With r2SCAN+rVV10, we obtain for Mo4Ru6CoNi (Cm) (-0.75% uniaxial strain along [001]) a D(E) averaged from about 0.4 eV below to about 0.4 eV above EF of 0.985 states/eV per atom. Calculations on ferberite (FeO4W) (P2/c, #13) with DFT-r2SCAN yield a D(E) averaged from about 0.4 eV below to about 0.4 eV above EF of 0.407 states/eV per atom, a spin polarization around the Fermi energy of -99.35 % and a maximum site-projected spin moment of 3.706 μ_B. When FeO4W (P2/c) is measured, the ordered moment is 4.75 μB (for Fe, at 30 K, by neutron diffraction, on a powder). Calculations on LuSe5 (Cmcm) (at 4.5 GPa) with vdW-DF-C09 yield a D(E) averaged from about 0.4 eV below to about 0.4 eV above EF of 0.428 states/eV per atom. Calculations on Mn2NbW (P4/mmm, #123) (P4/mmm configuration, 33% heteroatomic pairs) with DFT-PBEsol yield a D(E) averaged from about 0.4 eV below to about 0.4 eV above EF of 1.266 states/eV per atom and an E − E(Fm-3m ordering) of 6.256 meV atom⁻¹. Calculations on C14 Laves phase Co2Ta with DFT-PBEsol yield a D(E) averaged from about 0.4 eV below to about 0.4 eV above EF of 1.429 states/eV per atom. Calculations on beta-tungsten oxide (O29W10) with DFT-r2SCAN yield a D(E) averaged from about 0.4 eV below to about 0.4 eV above EF of 0.112 states/eV per atom. With DFT-r2SCAN, we obtain for Mo2NiRuSi2 (F-43m, #216) a D(E) averaged from about 0.4 eV below to about 0.4 eV above EF of 0.606 states/eV per atom, a spin polarization around the Fermi energy of 46.17 %, a maximum site-projected spin moment of 1.679 μ_B and an E − E(R3m ordering) of -1.214 meV atom⁻¹. With DFT-r2SCAN, we obtain for C2GaMo3 (P63/mmc, #194) a D(E) averaged from about 0.4 eV below to about 0.4 eV above EF of 0.651 states/eV per atom, an isotropic shear modulus μ (Hill approximation) of 110.0 GPa, a VRH-averaged elastic modulus E of 285.2 GPa, an elastic constant C11 of 376.8 GPa, an elastic constant C12 of 167.0 GPa and an elastic constant C13 of 163.3 GPa. Calculations on CuMoNbTi (Pmmm, #47) ((001) biaxial strain, ε = +1.5%) with vdW-DF2 yield a D(E) averaged from about 0.4 eV below to about 0.4 eV above EF of 0.980 states/eV per atom, a strain energy per atom of 4.427 meV atom⁻¹ and an average in-plane stress (σxx + σyy)/2 (tensile > 0) of 2.926 GPa. With r2SCAN+SOC, we obtain for C3TaTi3 (Cmcm, #63) ((010) biaxial strain, ε = +0.8%) a D(E) averaged from about 0.4 eV below to about 0.4 eV above EF of 0.356 states/eV per atom. With BEEF-vdW, we obtain for Co3Fe (Pmmn, #59) (external pressure of 7.5 GPa) a D(E) averaged from about 0.4 eV below to about 0.4 eV above EF of 1.449 states/eV per atom, a spin polarization around the Fermi energy of -3.44 % and a maximum site-projected spin moment of 2.357 μ_B. With DFT-r2SCAN, we obtain for CoMoNb (P2/m, #10) a D(E) averaged from about 0.4 eV below to about 0.4 eV above EF of 1.016 states/eV per atom. Calculations on GdCu2O4 (I41/a) with DFT-PBEsol yield a D(E) averaged from about 0.4 eV below to about 0.4 eV above EF of 0.399 states/eV per atom, a spin polarization around the Fermi energy of 21.37 %, an isotropic shear modulus μ (Hill approximation) of 54.86 GPa, a VRH-averaged elastic modulus E of 148.5 GPa, an elastic constant C11 of 221.7 GPa and an elastic constant C12 of 117.3 GPa. Calculations on LaCu3O4 (Pm-3n) with WC yield a D(E) averaged from about 0.4 eV below to about 0.4 eV above EF of 0.406 states/eV per atom. With rev-vdW-DF2, we obtain for ReTe4W (P-3m1, #164) a D(E) averaged from about 0.4 eV below to about 0.4 eV above EF of 0.497 states/eV per atom, a spin polarization around the Fermi energy of 13.38 % and a maximum site-projected spin moment of 0.609 μ_B. Calculations on Al5GaN5Sb (P3m1, #156) ((0001) biaxial strain, ε = +1.5%) with BEEF-vdW yield a D(E) averaged from about 0.4 eV below to about 0.4 eV above EF of 0.100 states/eV per atom.